Formula, Symmetry, Case, Functional, Remark, Highest phonon wavenumber at q = 0 (without LO–TO splitting) [cm⁻¹], observed
L12 TaRh3, #221, uniaxial [001] strain of -1.2%, HISS+SOC, without LO-TO splitting, 262, -
NaAgLiSb, P63mc, -, AM05, without LO-TO splitting, 329, -
CaRuZn, #74, -, DFT-PBEsol, without LO-TO splitting, 242, -
CuAu-ordered copper aluminum selenide, #115, -, vdW-DF-cx, without LO-TO splitting, 373, -
NaMgCuF6, #149, -, DFT-HSE06, without LO-TO splitting, 504, -
1T-palladium diselenide, -, uniaxial [0001] strain of -2%, DFT-r2SCAN, without LO-TO splitting, 229, "unstrained PdSe2 (orthorhombic puckered pentagonal layered, Pbca): highest zone-centre phonon = 271.5 cm⁻¹ (300 K, Raman)"
Ga2MoWO8F2, #115, "+1.6% [100] uniaxial strain, lateral dimensions fixed", DFT-r2SCAN, without LO-TO splitting, 1011, -
ZnNi2In, #194, -, DFT-PBEsol, without LO-TO splitting, 251, -
Zn5S3Te2, #5, "+3% [010] uniaxial strain, lateral dimensions fixed", Stillinger-Weber (force field), without LO-TO splitting, 427, -
TaSi2 (tantalum disilicide), #70, +4.5% [100]/[001] shear strain, DFT-PBEsol, without LO-TO splitting, 431, -
BaEu4Y, #123, in the unit cell of BaEu4Ca, SevenNet-l3i5 (machine-learned potential), without LO-TO splitting, 95, -
IrPtSn4, #123, -1.6% (001) biaxial strain, PET-OMat-S (machine-learned potential), without LO-TO splitting, 170, -
Sn4GeTe5, #79, +1.12% [100]/[001] shear strain, DFT-r2SCAN, "doubtful: the cells may differ in a second way, such as a distortion that only some of them made, so their differences needn't come from the stated change; without LO-TO splitting", 136, -
BaLaNi2P2, #164, -, SevenNet-l3i5 (machine-learned potential), without LO-TO splitting, 266, -
Ta2Pb, I4/mmm, -, DFT (LDA), without LO-TO splitting, 166, -
Hf2Ti3Ir, #166, -, SevenNet-0 (machine-learned potential), without LO-TO splitting, 247, -
NaAlS2, #122, -, PET-OMAD-S (machine-learned potential), without LO-TO splitting, 444, -
hexagonal-diamond Ge, P63/mmc, +2.4% biaxial strain in the (11-20) plane, SevenNet-l3i5 (machine-learned potential), without LO-TO splitting, 218, "unstrained Ge (4-layer polytype, P63/mmc): highest zone-centre phonon = 299 cm⁻¹ (powder, Raman)"
SrOs2O6, P-31m, -, SevenNet-l3i5 (machine-learned potential), without LO-TO splitting, 630, -
Sc2CF2, R-3m, +1.5% biaxial strain in the (0001) plane, PET-MAD-S 1.6+D3(BJ) (machine-learned potential), without LO-TO splitting, 663, -
La2Ni3Ge, #187, +1% (0001) biaxial strain, DFT-r2SCAN, without LO-TO splitting, 226, -
KCoTe2, #160, -, PET-OMat-S (machine-learned potential), without LO-TO splitting, 218, -
CaPtGeSi2, #107, in the unit cell of CaNiGeSi2, PET-OMat-S (machine-learned potential), without LO-TO splitting, 390, -
CaMgZn2Al2, #164, -, MACE-MPA-0 (machine-learned potential), without LO-TO splitting, 257, -
Hg8S5Te3, #156, -, Stillinger-Weber (force field), without LO-TO splitting, 338, -
Eu2CdBi2, Cmc21, -, DFT-r2SCAN, without LO-TO splitting, 126, -
Sc3Zr, #123, -, PET-OMAD-S (machine-learned potential), without LO-TO splitting, 179, -
PdNi2Ga, #123, -0.8% (110) biaxial strain, PET-OMat-S (machine-learned potential), without LO-TO splitting, 260, -
CaPb3Ga4O10, P1, -, SevenNet-0 (machine-learned potential), without LO-TO splitting, 692, -
TiNi4Al5, #123, -, PET-OMat-S (machine-learned potential), without LO-TO splitting, 347, -
TiWAl, #194, -, DFT-HSE06, without LO-TO splitting, 396, -
BaSrPdGa, #160, P = 2 GPa, HSE03, without LO-TO splitting, 181, -